compound  symmetry  case  functional  remark  result  experiment
ScSbSe2Te  -  sheet  PBE  without LO-TO splitting  maximum zone-center phonon frequency (no LO-TO splitting) 251 cm⁻¹  -
Al<sub>3</sub>PAs<sub>2</sub>  Imm2  -1.5% uniaxial strain along [010]  PBEsol  -  electron band mass 0.31 mₑ  -
Ti2SiGe  Pmmm  -  PBEsol  -  formation energy per atom -0.56 eV atom⁻¹  -
Cs<sub>3</sub>FeCo<sub>2</sub>F<sub>9</sub>  P6<sub>3</sub>/mmc  -  PBE+U  -  length of lattice vector a 6.235 Å; unit-cell parameter c 14.85 Å  -
HfZrTi2Si4  Pmmm  -  PBEsol  -  volume per atom 15.7 Å3/atom  -
WPO<sub>5</sub>  Pnma  +0.5% biaxial strain in the (001) plane  PET-OMAD-S (machine-learned potential)  -  E<sub>strain</sub> 0.463 meV/atom; average in-plane normal stress (+ tensile, − compressive) 1.032 GPa  -
ordered W<sub>0.5</sub>Mo<sub>0.5</sub>  Cmmm  -  LDA  -  computed band-gap energy 0.00 eV  -
MgTiO3  P4mm  -  SevenNet-0 (machine-learned potential)  -  formation energy per atom -2.77 eV atom⁻¹  MgTiO3 (R-3): formation enthalpy -1570 kJ/mol (298 K, Kubaschewski's thermochemical tables)
KLuSeTe  Pmm2  -  PW91  doubtful: it includes the strain energy of another functional's geometry  formation energy per atom -1.34 eV atom⁻¹  -
Ca<sub>3</sub>S<sub>2</sub>Se  P-6m2  -  PBEsol  -  lowest ω<sub>opt</sub>(Γ) (< 0 if imaginary) 105.1 cm⁻¹; one-third of the trace of the high-frequency dielectric tensor 5.458; zero-frequency electronic refractive index (directional average) 2.336; birefringence Δn (n<sub>e</sub> − n<sub>o</sub>) 0.061  -
tetragonal AgGaS<sub>2</sub>  -  +1% biaxial strain in the (001) plane  LDA  -  length of lattice vector a 5.646 Å; unit-cell parameter c 10.34 Å; mass per unit volume 4.869 g/cm3; average nearest-neighbor distance ⟨d<sub>NN</sub>⟩ 2.336 Å; smallest first-neighbour distance of gallium 2.290 Å; longest Ga–neighbour distance in the first coordination sphere 2.290 Å  unstrained AgGaS2 (chalcopyrite, I-42d): density 4.72 g/cm³ (X-ray); unstrained AgGaS2 (I-42d): a = 5.754, c = 10.295 Å (diffraction)
Ag<sub>4</sub>TeO<sub>5</sub>  P-1  on the lattice of Na4TeO5  SCAN  -  computed band-gap energy 0.00 eV  -
ordered In<sub>0.8</sub>Al<sub>0.2</sub>As  R3m  -  PET-MAD-S 1.6 (machine-learned potential)  -  volume per atom 27.3 Å3/atom  -
NbGe<sub>2</sub>Sb  R3m  -  RPBE  -  volume per atom 21.7 Å3/atom  -
MgSc<sub>2</sub>C<sub>2</sub>  P-3m1  -  PET-OMAD-S (machine-learned potential)  -  volume per atom 13.1 Å3/atom  -
S  P3<sub>1</sub>21  -  RPBE  doubtful: it relaxed to a cell whose proportions differ from the given one's by over 8%; without LO-TO splitting  maximum zone-center phonon frequency (no LO-TO splitting) 478 cm⁻¹  S (Fddd): highest zone-centre phonon 477 cm⁻¹ (the highest of the modes with A_g symmetry, below 20 K, by vibrational spectroscopy)
Zn<sub>6</sub>MnO<sub>8</sub>  Fm-3m  -  PBE  -  net magnetic moment μ 0.20 μB/atom  -
half-Heusler HfPtGe  F-43m  -  HSEsol  -  computed minimum vertical band gap 2.122 eV  -
Cr<sub>3</sub>MoO<sub>12</sub>  R-3  -  PET-OMAD-S (machine-learned potential)  -  volume per atom 10.9 Å3/atom  -
GeSi<sub>2</sub>N<sub>4</sub>  Cc  +1.6% uniaxial strain along [100]  SevenNet-0+D3(BJ) (machine-learned potential)  -  E<sub>strain</sub> 1.633 meV/atom; uniaxial normal stress (compression negative) 3.256 GPa  -
MgCdZnSe<sub>3</sub>  P3m1  -  PET-OMAD-S+D3(BJ) (machine-learned potential)  -  formation energy per atom -0.73 eV atom⁻¹  -
ordered Sn<sub>0.5</sub>Si<sub>0.5</sub>Se<sub>2</sub>  C2  -  LDA  -  direction-averaged hole mass m<sub>h</sub> (harmonic mean) 0.881 mₑ  -
HgSnF<sub>6</sub>  P4/mmm  -  LDA  -  density of states within about 0.2 eV of the Fermi energy 0.107 states/eV per atom  -
TaTiN  P4/nmm  -1% biaxial strain in the (100) plane  PBEsol  -  computed band-gap energy 0.00 eV  -
CsCl-type CsAu  -  +1.2% uniaxial strain along [001]  SevenNet-l3i5+D3(BJ) (machine-learned potential)  -  volume per atom 38.6 Å3/atom  unstrained CsAu (Pm-3m): volume 38.60 Å³/atom (293 K, diffraction)
In<sub>2</sub>GaPSb<sub>2</sub>  P3m1  -  r²SCAN+D4  doubtful  elastic constant C<sub>44</sub> 26.19 GPa; Hill-averaged Poisson ratio 0.290; estimated Vickers hardness (empirical correlation) 4.005 GPa; longitudinal sound velocity v<sub>l</sub> (polycrystalline) 4.084 km/s; v<sub>t</sub> (polycrystal) 2.220 km/s; elastic-constant Debye temperature T<sub>D</sub> 238.6 K  -
Ga<sub>2</sub>AlN<sub>3</sub>  R3  +2.4% biaxial strain in the (0001) plane  PBE  -  length of lattice vector a 5.653 Å; unit-cell parameter c 15.36 Å; mass per unit volume 4.887 g/cm3; average nearest-neighbor distance ⟨d<sub>NN</sub>⟩ 1.949 Å; smallest first-neighbour distance of gallium 1.969 Å; longest Ga–neighbour distance in the first coordination sphere 2.016 Å  -
PF<sub>5</sub>  P6<sub>3</sub>/mmc  -  rev-vdW-DF2  doubtful  direction-averaged hole mass m<sub>h</sub> (harmonic mean) 9.278 mₑ  -
MgSnN<sub>2</sub>  P3m1  -  PBEsol  -  compression modulus 123 GPa  -
TiTe2  Pa-3  -  PBEsol  -  computed band-gap energy 0.00 eV  TiTe2 (P-3m1): band gap 0 eV (metallic, no gap)
MnFe4Co2Ni3  P4mm  -  PET-OMat-S (machine-learned potential)  -  compression modulus 145 GPa  -
K3RbF4  Cmmm  -  HSE06@PBE  -  computed minimum vertical band gap 7.881 eV  -